First-principles data

GAM gives orthorhombic Hf1 O1 P3 Zr3 [Immm] (remark: doubtful: it includes the strain energy of another functional's geometry) a mixing enthalpy with respect to Cmmm Zr<sub>4</sub>P<sub>3</sub>O and Cmmm Hf<sub>4</sub>P<sub>3</sub>O of -3.044 meV atom⁻¹. Experimentally, WB (I41/amd) has a formation enthalpy of -17 kcal/mol, or -0.369 eV/atom (298 K). DFT (PBEsol) gives alpha-WB [I4<sub>1</sub>/amd] an enthalpy of formation of -0.4 eV atom⁻¹. rVV10 gives NbMoWSe6 [Cm] an enthalpy of formation of -0.6 eV atom⁻¹. HSEsol gives tetragonal Al2 La1 Ni1 Rh1 (100) [P4/nmm] (slab thickness = 6.4 Å) (remark: doubtful) a DOS near E<sub>F</sub> (about ±0.2 eV) of 0.557 states/eV per atom. optPBE-vdW gives tetragonal Al1 Zn3 Zr4 [P4/mmm] (remark: doubtful: it includes the strain energy of another functional's geometry) an enthalpy of formation of -0.3 eV atom⁻¹. As measured, Ba1 Ge2 Mn2 (I4/mmm) has an ordered moment of 3.6 μB (for Mn, 2 K, neutron diffraction). AM05 gives tetragonal Ba1 Ge2 Mn2 [I4/mmm] a DOS near E<sub>F</sub> (about ±0.4 eV) of 0.671 states/eV per atom, an electron spin polarization in an energy window around E<sub>F</sub> of -39.33 % and a maximum local spin moment of 2.245 Bohr magnetons. DFT (r2SCAN) gives monoclinic Al2 O6 Pb1 Ti1 (001) [C2/c] (slab thickness = 8.3 Å) an E<sub>vac</sub> − E<sub>VBM</sub> of 6.1 eV. DFT (PBEsol) predicts that trigonal Co2 Ru3 (10-10) [P-3m1] (slab thickness = 4.6 Å) has a DOS near E<sub>F</sub> (about ±0.2 eV) of 1.564 states/eV per atom, an electron spin polarization in an energy window around E<sub>F</sub> of -10.08 % and a maximum local spin moment of 1.615 Bohr magnetons. hybrid DFT (HSE06) predicts that monoclinic Mg3 S4 Se2 Zn3 [Cm] has a cell parameter a of 14.72 Å, a b-axis lattice constant of 3.988 Å and a c-axis length of 9.481 Å. B3PW91 gives H substituting for O (site 2 of 4) in monoclinic Ba2 O5 Sc2 [C2/c] (substituted fraction x = 1/20) (remark: doubtful: a hybrid seldom loses a moment, so this one has probably kept a false state from its start) a computed largest spacing between adjacent energy levels near the Fermi level of 3.257 eV, a computed occupied-unoccupied gap of 0.000 eV, a M<sub>tot</sub> per cell of 0.000 Bohr magnetons and a maximum local spin moment of 0.000 Bohr magnetons. DFT (r2SCAN) predicts that monoclinic Br4 Cs2 F2 Ta1 (110) [C2/m] (slab thickness = 6.1 Å) has a work function φ of 3.4 eV. DFT (PBEsol) predicts that orthorhombic Al5 Au1 La1 Pt1 [Imm2] has a DOS near E<sub>F</sub> (about ±0.4 eV) of 0.317 states/eV per atom. HISS predicts that trigonal Ba1 F6 V2 (11-20) [P-31m] (slab thickness = 11.0 Å) (remark: not the ground state) has an E<sub>vac</sub> − E<sub>VBM</sub> of 5.3 eV. PET-OMat-S (machine-learned potential) gives Ru6CoRhAl8 [Cmmm] a bulk modulus K of 191 GPa. hybrid DFT (HSE06) gives monoclinic Bi1 Cu1 O3 (001) [P2<sub>1</sub>/c] (slab thickness = 8.4 Å) an electron affinity of 4.4 eV. optB88-vdW predicts that monoclinic Pt3 Sn4 (110) [C2/m] (slab thickness = 8.0 Å) has a DOS near E<sub>F</sub> (about ±0.2 eV) of 0.526 states/eV per atom. rVV10 gives Pt2Se3Te [C2/m] an atomic volume of 23 Å3/atom. DFT (r2SCAN) gives tetragonal N5 Ti1 Zr4 (110) [I4/m] (slab thickness = 10.0 Å) a work function φ of 2.2 eV. DFT (PBEsol) predicts that CsRb3C4O4 [Amm2] has an enthalpy of formation of -0.9 eV atom⁻¹. hybrid DFT (HSE06) predicts that cubic Ag1 Bi1 Sr1 (110) [F-43m] (slab thickness = 12.5 Å) has a computed lowest direct bandgap of 0.401 eV. DFT (r2SCAN) gives a neutral Co vacancy (next to 12 Co) in cubic Co7 Nb1 [Fm-3m] (32-site supercell) a DOS near E<sub>F</sub> (about ±0.4 eV) of 0.741 states/eV per atom, an electron spin polarization in an energy window around E<sub>F</sub> of -63.93 %, a M<sub>tot</sub> per cell of 37.15 Bohr magnetons and a maximum local spin moment of 2.071 Bohr magnetons. PBEsol+DMFT predicts that CsVMo2O8 [P-3m1] has a largest screened d-shell local moment in the paramagnetic phase of 1.851 Bohr magnetons and a largest instantaneous d-electron local moment of 2.115 Bohr magnetons. DFT (PBEsol) predicts that neutral antisite Zn on the Au sublattice (14-fold site) in hexagonal Au6 Ca1 Zn6 [P6/mmm] (39-atom simulation cell, with respect to the elemental phases) has a formation energy of 0.4 eV. DFT (r2SCAN) predicts that Nb substituting for Hf in HfTa3C2 [P-3m1] (1 in 6) has a cell parameter a of 6.281 Å, a c-axis length of 5.014 Å, an average distance from the dopant site to its 3 nearest neighbors of 2.215 Å and a change in average atomic volume of -0.634 %.